At the SevenNet-0 (machine-learned potential) level, PtRh4 (space group I4/m) (remark: without LO-TO splitting) shows a top optical phonon of 177 cm⁻¹. At the r2SCAN+D3(BJ) level, copper(I) dicyanamide (space group Cmcm) (shear strain of +2.4% between the [001] and [100] directions) shows an onset of strong absorption (10 per μm) of 2.787 eV, a reflectance at 589 nm of 17.53 %, a refractive index at 589 nm of 2.441, an extinction coefficient at 589 nm of 0.000, a refractive index at 193 nm of 1.605 and an extinction coefficient at 193 nm of 1.154. According to MACE-MPA-0 (machine-learned potential), NiY5Se4 (space group I4/m) ((001) plane strained biaxially by +1.6%) has a volume of 24.9 Å³ per atom. At the r2SCANh level, Hg4CdSeTe4 (space group Imm2) ((001) plane strained biaxially by -1%) shows a volume of 33.6 Å³ per atom. According to optB88-vdW, Cd4Sn2Se3Te3 (space group Cm) has a hole mass (harmonic mean over directions) of 0.537 m_e. According to HSE12s, B6As5Sb (space group Cm) ((001) plane strained biaxially by +2%) has a theoretical smallest direct gap of 1.591 eV. According to r²SCAN, Zn2Mg2S3Se (space group R3m) has an onset of strong absorption (10 per μm) of 4.147 eV, a reflectance at 589 nm of 16.10 %, a refractive index at 589 nm of 2.340, an extinction coefficient at 589 nm of 0.000, a refractive index at 193 nm of 2.486 and an extinction coefficient at 193 nm of 1.733. At the PBEsol level, HfLaSbO6 (space group P312) shows a volume of 14.2 Å³ per atom. At the PBEsol+SOC level, PdMn (space group P4/mmm) (ε_biax = +3% in the (001) plane, all other strains zero) (remark: not the ground state; doubtful: the k-mesh, or the interpolation on it, may be too coarse) shows a density of states within about 0.2 eV of the Fermi level of 0.486 states/eV per atom. At the vdW-DF level, ScZnIn2 (space group P4/mmm) (remark: doubtful: it includes the strain energy of another functional's geometry) shows an energy of formation of -0.23 eV per atom. According to PBEsol, Ge7C (space group P-43m) ((111) plane strained biaxially by +0.8%) has a theoretical band gap of 0.00 eV. According to PET-MAD-S 1.6 (machine-learned potential), B2PSb (space group I-42d) has an elastic constant C44 of 147.0 GPa, a Poisson's ratio (Hill average) of 0.165, a Vickers hardness (empirical estimate) of 18.00 GPa, a longitudinal speed of sound in a polycrystal of 7.702 km/s, a transverse speed of sound in a polycrystal of 4.879 km/s and an elastic Debye temperature of 656.0 K. According to r²SCAN, Ta5W3N6 (space group C2/m) has an energy of formation of -0.71 eV per atom. According to r²SCAN, PdLi2Sr (space group Cmcm) has a volume of 23.6 Å³ per atom. According to LDA, fcc Ar (space group Fm-3m) (-0.8% biaxial strain in the (111) plane) has a volume of 29.7 Å³ per atom. At the r²SCAN level, Cu2Fe (space group Fmmm) ((001) plane strained biaxially by +1.5%) (remark: not the ground state) shows a density of states within about 0.4 eV of the Fermi level of 0.824 states/eV per atom and a largest spin moment on one atom of 2.800 μB. At the ωB97X level, HfAg2Rb2Te4 (space group C2/m) ((001) plane strained biaxially by +1%) shows a theoretical band gap of 4.93 eV. According to evGW0@r2SCAN, C18H14O2Se2 (space group P-1) has a theoretical smallest direct gap of 2.468 eV. According to PET-OMAD-S (machine-learned potential), WNbC2 (space group Pmm2) (+3% [100] uniaxial strain, lateral dimensions fixed) has an energy relative to the unstrained cell of 19.80 meV/atom and a uniaxial stress, positive in tension of 19.11 GPa. At the PBEsol level, GaNb4C2As (space group P-6m2) shows a theoretical band gap of 0.00 eV. According to MS1, Tl2ScYTe4 (space group P2/m) has an energy of formation of -1.04 eV per atom. At the HSE06 level, GaIrTiBa (space group F-43m) shows a volume of 19.2 Å³ per atom. At the RPA@r2SCAN level, monochlorosilane (space group Cmc21) shows an energy of formation of -0.37 eV per atom. When Ti3C2Si (P63/mmc) at ambient pressure is measured, the volume is 11.89 Å³/atom (diffraction). At the r2SCAN+rVV10 level, Ti3C2Si (space group P63/mmc) (under 1.5 GPa) shows a volume of 11.9 Å³ per atom. According to PBEsol+SOC, RbMnSb (space group P4/nmm) (on the lattice of RbMnBi) has a theoretical band gap of 0.00 eV. At the r2SCAN+SOC level, Y2S2Te (space group I4/mmm) shows a hole mass (harmonic mean over directions) of 0.384 m_e. At the PBEsol level, In2GeF6 (space group C2/m) shows a density of 4.589 g/cm³, a mean distance to the nearest neighbour of 1.971 Å, a lattice constant a of 6.502 Å, a lattice constant b of 7.397 Å, a lattice constant c of 6.643 Å and a β of the conventional cell of 109.4 °. According to r²SCAN, AuAgNi6 (space group P4/mmm) (ferromagnetically ordered) has a density of states within about 0.2 eV of the Fermi level of 1.088 states/eV per atom, a spin polarisation near the Fermi level of -73.64 % and a largest spin moment on one atom of 0.713 μB. According to rev-vdW-DF2, PbSi4C7 (space group Amm2) has a volume of 14.7 Å³ per atom. According to LDA, Cu3Ta (space group Fm-3m) has a density of states within about 0.2 eV of the Fermi level of 0.370 states/eV per atom and a mean Fermi velocity of 4.609 10⁵ m/s. At the PBEsol level, Al2MnGe (space group Cmcm) ((010) plane strained biaxially by +3%) shows a density of states within about 0.2 eV of the Fermi level of 0.463 states/eV per atom, a largest spin moment on one atom of 0.000 μB, an energy relative to the unstrained cell of 2.600 meV/atom and a mean in-plane stress, positive in tension of 0.447 GPa. At the r²SCAN level, Ga3InSb2As2 (space group P3m1) (+3.6% [1-100] uniaxial strain) shows a lattice constant a of 4.339 Å, a lattice constant c of 13.98 Å, a density of 5.354 g/cm³, a mean distance to the nearest neighbour of 2.578 Å, a shortest distance from Sb to its first shell of neighbours of 2.629 Å and a longest distance from Sb to its first shell of neighbours of 2.748 Å.